{"compound": "monoclinic zinc metagermanate (ZnGeO3)", "space_group": "C2/c", "method": "DFT (PBE)", "cell parameter a [Å]": 10.22, "b lattice parameter [Å]": 9.532, "c-axis lattice parameter [Å]": 5.490, "density [g/cc]": 4.933, "average nearest-neighbour interatomic distance [Å]": 1.823, "angle between the a and c axes of the conventional cell [deg]": 110.5}
{"compound": "hexagonal Bi2 Ni1 Tb1", "space_group": "P6/mmm", "method": "DFT (PBE)", "cell parameter a [Å]": 12.89, "c-axis lattice parameter [Å]": 4.237}
{"compound": "rhombohedral ordered Zr0.5Ti0.5Ge", "space_group": "R-3m", "system": "+1.6% [0001] uniaxial strain", "method": "DFT (PBE)", "cell parameter a [Å]": 3.789, "c-axis lattice parameter [Å]": 18.39, "density [g/cc]": 6.193, "average nearest-neighbour interatomic distance [Å]": 2.642, "distance from titanium to the closest atom in its first coordination shell [Å]": 2.612, "d_max from Ti to its first coordination shell [Å]": 2.612}
{"compound": "cubic Bi1 Cu1 Li1 Rh1", "space_group": "F-43m", "method": "DFT (PBEsol)", "cell parameter a [Å]": 6.323, "density [g/cc]": 10.05, "average nearest-neighbour interatomic distance [Å]": 2.738}
{"compound": "monoclinic lanthanum scandate (LaScO3)", "space_group": "C2/m", "system": "under 12 GPa", "method": "DFT (PBE)", "cell parameter a [Å]": 12.82, "b lattice parameter [Å]": 3.695, "c-axis lattice parameter [Å]": 6.237, "density [g/cc]": 5.848, "average nearest-neighbour interatomic distance [Å]": 2.141, "experimental value": "LaScO3 (perovskite, Pnma) at ambient pressure: density = 5.786 g/cm³ (from unit-cell volume)"}
{"compound": "2H-barium manganite", "space_group": "P6_3/mmc", "method": "DFT (PBEsol)", "remark": "not the ground state", "cell parameter a [Å]": 5.654, "c-axis lattice parameter [Å]": 4.849, "density [g/cc]": 5.945, "average nearest-neighbour interatomic distance [Å]": 2.085, "experimental value": "a = 5.694, c = 4.806 Å (hexagonal); BaMnO3 (β, hexagonal, P63/mmc): density = 6.11 g/cm³ (X-ray density)"}
{"compound": "high quartz (silicon dioxide)", "system": "(0001) in-plane biaxial strain of +2%", "method": "DFT (PBEsol)", "cell parameter a [Å]": 5.185, "c-axis lattice parameter [Å]": 5.427, "density [g/cc]": 2.369, "average nearest-neighbour interatomic distance [Å]": 1.622, "distance from silicon to the closest atom in its first coordination shell [Å]": 1.622, "d_max from Si to its first coordination shell [Å]": 1.622, "experimental value": "unstrained SiO2 (high quartz (hexagonal, called α in source), P6222): density = 2.533 g/cm³ (high-temperature form); unstrained SiO2 (high quartz, P6222): a = 4.999, c = 5.457 Å"}
{"compound": "rhombohedral ordered Ge0.75Si0.25", "space_group": "R-3m", "method": "DFT (PBE)", "cell parameter a [Å]": 4.016, "c-axis lattice parameter [Å]": 39.32, "density [g/cc]": 4.462, "average nearest-neighbour interatomic distance [Å]": 2.438, "distance from silicon to the closest atom in its first coordination shell [Å]": 2.364, "d_max from Si to its first coordination shell [Å]": 2.449}
{"compound": "TiNbN2", "space_group": "P4/mmm", "method": "DFT (PBE)", "cell parameter a [Å]": 3.074, "c-axis lattice parameter [Å]": 4.336, "density [g/cc]": 6.840, "average nearest-neighbour interatomic distance [Å]": 2.168}
{"compound": "CdNi3Sn4O12", "space_group": "Im-3", "method": "PBE+U", "cell parameter a [Å]": 7.787}
{"compound": "monoclinic As1 Ga2 In2 Sb3", "space_group": "Pm", "system": "(100) in-plane biaxial strain of -1%", "method": "r2SCAN meta-GGA", "cell parameter a [Å]": 7.667, "b lattice parameter [Å]": 4.365, "c-axis lattice parameter [Å]": 7.570, "density [g/cc]": 5.614, "average nearest-neighbour interatomic distance [Å]": 2.598, "distance from indium to the closest atom in its first coordination shell [Å]": 2.637}
{"compound": "SrMgVO4", "space_group": "I4mm", "system": "at 10 GPa", "method": "DFT (PBE)", "cell parameter a [Å]": 3.685, "c-axis lattice parameter [Å]": 11.80, "density [g/cc]": 4.702, "average nearest-neighbour interatomic distance [Å]": 1.945, "distance from oxygen to the closest atom in its first coordination shell [Å]": 1.841, "d_max from O to its first coordination shell [Å]": 1.999}
{"compound": "orthorhombic Ba3 Hf1 O9 Ti2", "space_group": "Pmm2", "method": "r2SCAN meta-GGA", "cell parameter a [Å]": 4.061, "b lattice parameter [Å]": 12.07, "c-axis lattice parameter [Å]": 4.132, "density [g/cc]": 6.806, "average nearest-neighbour interatomic distance [Å]": 2.124, "distance from hafnium to the closest atom in its first coordination shell [Å]": 2.030}
{"compound": "rhombohedral Bi1 Fe2 O6 Ru1", "space_group": "R3", "system": "under 5 GPa", "method": "DFT (PBEsol)", "remark": "not the ground state", "cell parameter a [Å]": 5.208, "c-axis lattice parameter [Å]": 13.53, "density [g/cc]": 8.113, "average nearest-neighbour interatomic distance [Å]": 1.969, "distance from oxygen to the closest atom in its first coordination shell [Å]": 1.895, "d_max from O to its first coordination shell [Å]": 2.259}
{"compound": "trigonal Al3 Ga2 In1 N6", "space_group": "P3m1", "system": "(11-20) in-plane biaxial strain of -0.8%", "method": "DFT (PBEsol)", "cell parameter a [Å]": 3.184, "c-axis lattice parameter [Å]": 15.52, "density [g/cc]": 5.074, "average nearest-neighbour interatomic distance [Å]": 1.918, "distance from nitrogen to the closest atom in its first coordination shell [Å]": 1.865, "d_max from N to its first coordination shell [Å]": 2.164}
{"compound": "tetragonal B1 Cl1 Cu4 N2", "space_group": "P4/mmm", "method": "DFT (PBEsol)", "cell parameter a [Å]": 3.925, "c-axis lattice parameter [Å]": 6.140, "density [g/cc]": 5.765, "average nearest-neighbour interatomic distance [Å]": 1.864}
{"compound": "hexagonal titanium(II) sulfide (TiS)", "space_group": "P-6m2", "method": "DFT (PBEsol)", "cell parameter a [Å]": 3.222, "c-axis lattice parameter [Å]": 3.186, "density [g/cc]": 4.635, "average nearest-neighbour interatomic distance [Å]": 2.449, "distance from sulfur to the closest atom in its first coordination shell [Å]": 2.449, "d_max from S to its first coordination shell [Å]": 2.449, "experimental value": "a = 3.287, c = 3.21 Å (powder); TiS (hexagonal, P63/mmc): density = 4.46 g/cm³ (theoretical density)"}
{"compound": "tetragonal Ba1 Ir1 O4 Sr1", "space_group": "I4mm", "method": "DFT (PBEsol)", "cell parameter a [Å]": 3.941, "c-axis lattice parameter [Å]": 12.92, "density [g/cc]": 7.962, "average nearest-neighbour interatomic distance [Å]": 2.155, "distance from barium to the closest atom in its first coordination shell [Å]": 2.521, "d_max from Ba to its first coordination shell [Å]": 2.844}
{"compound": "LiCr3Fe3P4", "space_group": "P-6m2", "method": "DFT (PBE)", "cell parameter a [Å]": 6.911, "c-axis lattice parameter [Å]": 3.149}
{"compound": "tetragonal Al3 Cu3 Ni2", "space_group": "P4mm", "system": "under 15 GPa", "method": "DFT (PBEsol)", "cell parameter a [Å]": 2.965, "c-axis lattice parameter [Å]": 10.24, "density [g/cc]": 7.175, "average nearest-neighbour interatomic distance [Å]": 2.401, "distance from aluminum to the closest atom in its first coordination shell [Å]": 2.347, "d_max from Al to its first coordination shell [Å]": 2.965}
{"compound": "tetragonal Ba1 P2 Pd2", "space_group": "P4/mmm", "method": "DFT (PBEsol)", "cell parameter a [Å]": 4.220, "c-axis lattice parameter [Å]": 5.612, "density [g/cc]": 6.849, "average nearest-neighbour interatomic distance [Å]": 2.616, "smallest separation between any palladium atom and another atom [Å]": 2.431, "experimental value": "a = 4.256, c = 5.647 Å (CeMg2Si2 type, powder)"}
{"compound": "triclinic Ag1 O13 Ti2 V6", "space_group": "P1", "method": "PBE+U", "cell parameter a [Å]": 6.556, "b lattice parameter [Å]": 6.577, "c-axis lattice parameter [Å]": 6.577}
{"compound": "orthorhombic Al1 Ga1 In1 N3", "space_group": "Imm2", "system": "(001) in-plane biaxial strain of +3.6%", "method": "DFT (PBEsol)", "cell parameter a [Å]": 3.375, "b lattice parameter [Å]": 3.376, "c-axis lattice parameter [Å]": 13.27, "density [g/cc]": 5.570, "average nearest-neighbour interatomic distance [Å]": 1.985, "distance from nitrogen to the closest atom in its first coordination shell [Å]": 1.933}
{"compound": "monoclinic C1 N5 Nb3 Ta3", "space_group": "Cm", "method": "DFT (PBEsol)", "cell parameter a [Å]": 12.13, "b lattice parameter [Å]": 2.974, "c-axis lattice parameter [Å]": 7.531, "density [g/cc]": 11.89, "average nearest-neighbour interatomic distance [Å]": 2.186, "angle between the a and c axes of the conventional cell [deg]": 111.8}